{"compound": "rhombohedral Na2InPuBr6", "space_group": "R3", "method": "r2SCAN+rVV10", "average volume per atom [A^3/atom]": 32.8}
{"compound": "monoclinic Rb3Ti3Te11", "space_group": "P2_1/c", "method": "r2SCAN+rVV10", "average volume per atom [A^3/atom]": 34.9, "observed": "volume = 34.52 Å³/atom (153 K, diffraction)"}
{"compound": "orthorhombic SbPS4", "space_group": "C222_1", "method": "r2SCAN+rVV10", "average volume per atom [A^3/atom]": 25.6, "observed": "SbPS4 (P-1): volume = 25.58 Å³/atom (293 K, diffraction)"}
{"compound": "CsK3Cu2As2", "space_group": "Pm", "method": "r2SCAN+rVV10", "average volume per atom [A^3/atom]": 28.8}
{"compound": "tetragonal Ra2FeNpO6", "space_group": "I4/mmm", "method": "r2SCAN+U", "average volume per atom [A^3/atom]": 15.4}
{"compound": "monoclinic RhI3", "space_group": "C2/m", "method": "r2SCAN+rVV10", "average volume per atom [A^3/atom]": 32.5}
{"compound": "monoclinic CaB5O8(OH)·H2O", "space_group": "P2_1/c", "method": "r2SCAN+rVV10", "average volume per atom [A^3/atom]": 9.4, "observed": "volume = 9.61 Å³/atom (diffraction)"}
{"compound": "orthorhombic TaV4Ga3", "space_group": "Immm", "method": "DFT-r2SCAN", "average volume per atom [A^3/atom]": 14.3}
{"compound": "orthorhombic Sr4SnBiO", "space_group": "Cmcm", "method": "r2SCAN+rVV10", "average volume per atom [A^3/atom]": 31.1}
{"compound": "triclinic Bi11O16(PO4)", "space_group": "P1", "method": "DFT-r2SCAN", "average volume per atom [A^3/atom]": 16.9}
{"compound": "monoclinic Cu2Au3Ga2", "space_group": "C2/m", "method": "DFT-r2SCAN", "average volume per atom [A^3/atom]": 15.5}
{"compound": "Ba3YGa2O8", "space_group": "C2/m", "method": "DFT-r2SCAN", "average volume per atom [A^3/atom]": 16.4}